Calculated properties

At the HSE level, LaSiO2N (C2/c) shows a calculated least direct gap of 5.34 eV.
At the r²SCAN+U level, iron(III) molybdate (R-3) shows a formation energy of -1.85 eV/atom. Experiment gives Fe2Mo3O12 (P21/c) a formation enthalpy of -702 kcal/mol (298 K).
At the r²SCAN level, Hf3Al3N (Fd-3m) shows a net magnetic moment of 0.00 μB/atom.
According to r²SCAN+rVV10, KNbO2 (P21/m) has an elongation of the equilibrium shape of 1.07, a flatness of the equilibrium shape of 1.39, a share of the equilibrium shape on its main form of face of 37 %, a mean surface energy of the equilibrium shape of 0.78 J/m², a formation energy of a 5 nm particle of -2.183 eV per atom and a sphericity of the equilibrium shape of 0.85.
According to HSE, Na2BaTe2 (P-3m1) has a calculated band gap of 3.23 eV.
At the r²SCAN level, KNd2CuS4 (Cmcm) shows a volume of 24.7 Å³/atom. In experiments on KNd2CuS4 (Cmcm), the volume is 24.27 Å³/atom (diffraction).
According to r²SCAN, Ca4SiTe2 (Cc) has a volume of 29.2 Å³/atom.
According to the study of doping limits (r²SCAN, against HSE06's band edges), Ag4Hg4V3O12(AsO4) (P2) has a n-type doping limit below the conduction-band bottom of 1.07 eV.